DFT results

With GGA-PBEsol, we obtain for ZrPdSi (P63mc) a volume per atom of 16.7 Å³/atom.

As measured, C6H8N2O2 (P21/c) at ambient pressure has a volume of 9.31 Å³/atom (293 K, diffraction). Calculations on C6H8N2O2 (P21/c) (at 2 GPa) with r2SCAN+rVV10 yield a volume per atom of 7.6 Å³/atom.

As measured, unstrained Sb2Te3 (R-3m) has a volume of 31.97 Å³/atom (302 K, diffraction). With r2SCAN+D3(BJ), we obtain for Sb2Te3 (antimony(III) telluride) (P-3m1) (+1% uniaxial strain along [1-100]) a volume per atom of 33.5 Å³/atom.

With r²SCAN, we obtain for V4W3 (I4/mmm) a volume per atom of 14.4 Å³/atom.

With r²SCAN, we obtain for Sc8AsP3Sb4 (I4/mmm) a volume per atom of 22.4 Å³/atom.

With MACE-MPA-0 (machine-learned potential), we obtain for Ru2Pt2Ni5 (C2/m) a volume per atom of 12.8 Å³/atom.

Calculations on Co4Zn3Sn (I4/mmm) with SevenNet-0 (machine-learned potential) yield a volume per atom of 12.9 Å³/atom.

With GGA-PBEsol, we obtain for Cs2RhCl4IBr (I4mm) a volume per atom of 30.1 Å³/atom.